NpCoGa5 intermetallic (P4/mmm) by DFT-PBEsol -> formation energy per atom -0.31 eV per atom
manganese(II) chloride (Pbcn) by r2SCAN+U+rVV10 -> atomic volume 21.8 Å³/atom
Ca2NI (P6_3/mmc) by r2SCANh -> calculated band gap 3.42 eV
12R-Ba4Mn3NbO12 by DFT-r2SCAN -> total magnetic moment per atom 0.00 μB per atom
CsHgSbSe3 (Cmcm) by a Pourbaix diagram (r2SCAN, with tabulated energies of ions and oxides) -> maximum fraction of atoms other than O and H dissolved or released as gas at pH 7 between −0.7 and 0.7 V 83 %, volume ratio of oxygen-containing solid products to the parent phase at its least stable potential between −0.7 and 0.7 V at pH 7 0.0, max. ΔG_pbx (pH 7, −0.7 to 0.7 V) 0.77 eV per atom
Hf9Re5 (P63/mmc) by DFT-r2SCAN -> total magnetic moment per atom 0.00 μB per atom
Mn2TlAsTe (P3m1) by r2SCAN+rVV10 -> total magnetic moment per atom 0.00 μB per atom
Co3H (P6322), transition: Curie by PBE force theorem -> Curie–Weiss temperature from the magnetic force theorem 1537 K, magnon bandwidth W (force theorem) 723 meV, spin-wave stiffness D from the magnetic force theorem 732 meV Å²
CoIn3 (P42/mnm) by DFT-r2SCAN -> atomic volume 20.5 Å³/atom; vs experiment: volume = 20.70 Å³/atom (diffraction)
LiCoSn4 intermetallic (I4/mcm) by DFT-r2SCAN -> atomic volume 20.1 Å³/atom
CaBe(CO3)F2 (Pm) by DFT-HSE06 -> calculated band gap 7.77 eV
HgTl2SiPo4 (I-42m) by r2SCAN+rVV10 -> G 11 GPa, modulus of elasticity in tension 30 GPa
La2NiBeI (lanthanum nickel beryllium iodide) (P-6m2) by r2SCAN+rVV10 -> atomic volume 25.4 Å³/atom
LiBiSe2 (lithium bismuth selenide) (P-3m1) by DFT-r2SCAN -> calculated band gap 1.39 eV
CsRb4Cl5 (C2/m) by r2SCAN+rVV10 -> formation energy per atom -2.23 eV per atom
Na3YBr6 (P-31c) by DFT-PBE -> atomic volume 32.8 Å³/atom
sulfur dibromide (I-42d) by r2SCAN+rVV10 -> total magnetic moment per atom 0.00 μB per atom
potassium permanganate (Pnma) by DFT-r2SCAN -> atomic volume 15.4 Å³/atom; vs experiment: volume = 16.20 Å³/atom (diffraction)
Rh2CuIn intermetallic (Fm-3m) by DFT-r2SCAN -> atomic volume 14.7 Å³/atom
LaGdIr6B4 (P6/mmm) by DFT-r2SCAN -> G 112 GPa, modulus of elasticity in tension 292 GPa
La2CuAlO6 (lanthanum copper aluminum oxide) (R-3) by DFT-HSE06 -> formation energy per atom -2.69 eV per atom
PdAlF5 (palladium aluminum fluoride) (Imma), no spin by r2SCAN+rVV10 -> mass per unit volume 3.59 g/cm³, atomization energy per atom 4.54 eV per atom
LiCu intermetallic (P4/nmm) by DFT-r2SCAN -> mass per unit volume 4.49 g/cm³, energy above the lowest-energy combination of other phases 24 meV per atom, atomization energy per atom 2.71 eV per atom, electronic DOS g(E_F) 0.27 per eV per atom
Ba3Lu2O6 (barium lutetium oxide) (R-3c) by DFT-r2SCAN -> optical dielectric constant calculated with r2SCAN 4.01